Calculations on orthorhombic Pb2SbVO6 [Amm2] with HSEsol yield a magnetic moment of 0.19 μ_B/atom.
With DFT-r2SCAN, we obtain for monoclinic Mn2PCl [Cm] (+1.2% biaxial strain parallel to (001)) a magnetic moment of 0.00 μ_B/atom.
With DFT-PBEsol, we obtain for MoFe2B4 [Immm] (-1.5% uniaxial strain along [010], other dimensions held) a magnetic moment of 0.20 μ_B/atom.
Measurements on FeB (Pnma) find a saturation moment per atom of 0.549 μB (powder, magnetometry). Calculations on β-FeB (ferromagnetic (010) planes stacked antiferromagnetically) with DFT-PBEsol yield a magnetic moment of 0.00 μ_B/atom.
With DFT (LDA), we obtain for orthorhombic LiFeZr2O6 [Pmm2] (at 8 GPa) a magnetic moment of 0.49 μ_B/atom.
With AM05, we obtain for trigonal VFeC [P3m1] (at 8 GPa) a magnetic moment of 0.21 μ_B/atom.
Calculations on Nb3VSe8 [P3m1] with DFT-HSE06 yield a magnetic moment of 0.33 μ_B/atom.
With DFT-PBE, we obtain for rhombohedral Bi2FeScO6 [R3] (constrained to the Bi2FeAlO6 lattice) (remark: doubtful) a magnetic moment of 0.27 μ_B/atom.
With DFT (LDA), we obtain for tetragonal La2FeAlO6 [P4/mmm] a magnetic moment of 0.23 μ_B/atom.
Calculations on tetragonal EuBi2O4Br [P4/mmm] (+2.4% biaxial strain parallel to (001)) with DFT-PBE yield a magnetic moment of 0.75 μ_B/atom.
With DFT-PBE, we obtain for tetragonal WRu2Co [P4/mmm] (constrained to the TaRu2Co lattice) a magnetic moment of 0.05 μ_B/atom.
With DFT-PBE, we obtain for CrCoAs2 [Pmc21] a magnetic moment of 0.41 μ_B/atom.